Simulation summary

Sr4GaGe3 [Pmm2] | r²SCAN | compression modulus 40 GPa
Ca5Zn2 [#15] | r²SCAN | compression modulus 24 GPa
TiV3In2C2 [P3m1] | r²SCAN | compression modulus 140 GPa
BiCa2O4 [#227] | r²SCAN | compression modulus 107 GPa
Sc2AgSe [Cmcm] | r²SCAN | compression modulus 86 GPa
Ga5Ni2Ti [#139] | r²SCAN | compression modulus 132 GPa
Pd2SiSr [#59] | r²SCAN | compression modulus 70 GPa
NiAu2(CN)8·8H2O [#2] | r²SCAN+rVV10 | compression modulus 21 GPa
Ag3AuPt2 [#164] | r²SCAN | compression modulus 162 GPa
ClO8Pr3Si2 [#15] | r²SCAN | compression modulus 114 GPa
AuNiTa [#12] | r²SCAN | compression modulus 213 GPa
B2 CdTm | r²SCAN | compression modulus 67 GPa
TmZn3 [#62] | r²SCAN | compression modulus 86 GPa
AgMg2Pd5 [#139] | r²SCAN | compression modulus 134 GPa
AlB2-type B2Ti [#191] | r²SCAN | compression modulus 261 GPa; vs experimental value: bulk modulus = 247.5 GPa
AlHf2Mn3 [#194] | r²SCAN | compression modulus 97 GPa
V4Mo2Al3 [C2/m] | r²SCAN | compression modulus 146 GPa
B2Ir5Mg2Si [#127] | r²SCAN | compression modulus 259 GPa
CoHf6P2 [#189] | r²SCAN | compression modulus 152 GPa
ordered HfSb0.5As0.5 [#194] | r²SCAN | compression modulus 121 GPa
SrNiCu2Ga4 [R-3m] | r²SCAN | compression modulus 79 GPa
FeHfTi [#74] | r²SCAN | compression modulus 123 GPa
Bi4Sc2Sr3 [#12] | r²SCAN+rVV10 | compression modulus 28 GPa
Au4Pd5W [#123] | r²SCAN | compression modulus 185 GPa
NbPd3Zn2 [P4/mmm] | r²SCAN | compression modulus 176 GPa
CrRuTa2 [#123] | r²SCAN | compression modulus 258 GPa
MnO8Pt3 [#166] | r²SCAN+rVV10 | compression modulus 89 GPa
Bi3O32V16 [#1] | r²SCAN+U | compression modulus 151 GPa
BaMgAgGe2 [I-4m2] | r²SCAN | compression modulus 56 GPa
Al2Hf3Zn7 [#166] | r²SCAN | compression modulus 118 GPa
C8H8N18O8 [P-1] | r²SCAN+rVV10 | compression modulus 20 GPa
Al4Cu8La [#139] | r²SCAN | compression modulus 112 GPa